First-principles data

- GaAl7N8 (space group Cm), (021) surface, ending in GaAl3N4 over Al4N4, from the bulk band edges: r²SCAN ionization energy 6.2 eV
- BaSe2O5 (010) surface (space group P21/c), O-terminated, with Ba beneath, from the bulk band edges: r²SCAN ionization energy 6.3 eV
- NiGaCr4Se8 (nickel gallium chromium selenide) (space group F-43m), (111) face, terminated by half a plane of Cr, with Ga beneath, from the bulk band edges: r²SCAN ionization energy 5.0 eV
- LaGaOSe2 (100) surface (space group Pca21), terminated by half a plane of La2Se2, with Se beneath, from the bulk band edges: HSE06 ionization energy 5.2 eV
- Hf7ZrO16 (hafnium zirconium oxide) (space group P1), (110) face, terminated by 4 O, with 2 O and 2 Hf beneath, from the bulk band edges: r²SCAN ionization energy 6.3 eV
- Zn2SnSiAs4 (001) surface (space group I-4), terminated by half a plane of As, with ZnSi beneath, from the bulk band edges: HSE06 ionization energy 5.6 eV
- K2Co(CO3)2·4H2O (space group P21/c), (10-2) surface, ending in H over K, from the bulk band edges: r2SCAN+U+rVV10 ionization energy 4.8 eV
- LiReO4 (lithium rhenium oxide) (space group P-1), (001) face, terminated by 3 O, with Li beneath, from the bulk band edges: r²SCAN ionization energy 8.6 eV
- CoMnV4O12 (cobalt manganese vanadium oxide) (space group P1), (010) face, terminated by O (out of VO), with V (out of VO) and 2 O beneath, from the bulk band edges: r2SCAN+U ionization energy 7.7 eV
- Y6MoO12 (yttrium molybdenum oxide) (space group R-3), (21-34) face, Y6MoO12-terminated, with Y6MoO12 beneath, from the bulk band edges: r²SCAN ionization energy 5.7 eV
- CuSi2P3 (010) surface (space group Cc), CuSiP2-terminated, with Si2P2 beneath, from the bulk band edges: HSE06 ionization energy 5.2 eV
- Sm3MnGaS7 (space group P63), (11-20) surface, ending in Sm over SmS2, from the bulk band edges: r²SCAN (remark: 4f levels left out) ionization energy 4.0 eV
- ZrF4 (zirconium fluoride) (space group P21/c), (010) face, terminated by 2 F, with ZrF beneath, from the bulk band edges: HSE06 ionization energy 12.5 eV
- Cu2BeSnSe4 (copper beryllium tin selenide) (space group I-4), (103) face, Sn-terminated, with Se beneath, from the bulk band edges: r²SCAN ionization energy 5.0 eV
- BaSiO3 (10-1) surface (space group C2/c), O-terminated, with Ba beneath, from the bulk band edges: r²SCAN ionization energy 6.6 eV
- CuC4N2H4Cl2 (100) surface (space group C2/m), terminated by 2 H, with Cl beneath, from the bulk band edges: r2SCAN+rVV10 ionization energy 6.1 eV
- Ba2La2ZnW2O12 (0001) surface (space group R-3), Ba-terminated, with 3 O beneath, from the bulk band edges: r²SCAN ionization energy 4.6 eV
- Sr7Zr(BO3)6 (10-11) surface (space group R-3), Sr-terminated, with O beneath, from the bulk band edges: r²SCAN ionization energy 4.9 eV
- Ba3Sc2WO9 (barium scandium tungsten oxide) (space group P-3m1), (10-11) face, BaO-terminated, with ScO2 beneath, from the bulk band edges: HSE06 ionization energy 6.1 eV
- C6H2Cl3OTl (space group C2/c), (001) surface, ending in H over Cl, from the bulk band edges: HSE06 ionization energy 5.5 eV
- ilmenite-type CaSnO3 (10-14) surface, O-terminated, with 2 O beneath, from the bulk band edges: HSE06 ionization energy 7.8 eV; vs experiment: CaSnO3 (Pnma): ionisation energy = 8.305 eV (film, 12 nm, in situ UPS)
- alpha-Zn2V2O7 (11-1) surface (space group C2/c), O-terminated, with O and ZnO beneath, from the bulk band edges: r²SCAN ionization energy 7.4 eV
- SmMg2H7 (samarium magnesium hydride) (space group P41212), (101) face, terminated by H (out of Mg2H3), with MgH (out of Mg2H3), Mg, half a plane of H and H beneath, from the bulk band edges: HSE06 (remark: 4f levels left out) ionization energy 5.3 eV
- Cs3Co(NO2)6 (110) surface (space group Fm-3), terminated by O (out of N2O), with 2 O, 2 N (out of N2O) and O beneath, from the bulk band edges: HSE06 ionization energy 7.9 eV